Calculated properties

We ran r²SCAN on the (2 0 1) surface plane of orthorhombic LuNiGa [Pnma, No. 62] (NM calculation) and found that its work function is 3.73 eV.
When the (0001) surface plane of alpha2-trititanium aluminide is calculated with r²SCAN, the work function is 4.32 eV.
When the (01-11) surface plane of trigonal Fe2Ni [P-3m1, No. 164] is calculated with r²SCAN, the work function is 4.85 eV.
We ran r²SCAN on the (11-23) surface plane of hexagonal MnGe (manganese monogermanide) [P6_3/mmc, No. 194] and found that its work function is 4.27 eV.
We ran r²SCAN on the (1 0 0) surface plane of orthorhombic CsN2 [Immm, No. 71] and found that its work function is 1.07 eV.
When the (31-1) surface of Th4Ge3N2 [C2/m] is calculated with r²SCAN, the work function is 3.42 eV.
Experimentally, Pb (Fm-3m) has a work function of 4.25 eV. When the (1 1 0) surface plane of face-centered cubic lead is calculated with r²SCAN, the work function is 3.78 eV.
We ran r²SCAN on the (11-21) surface of Cr5Ga [P-3m1] and found that its work function is 4.13 eV.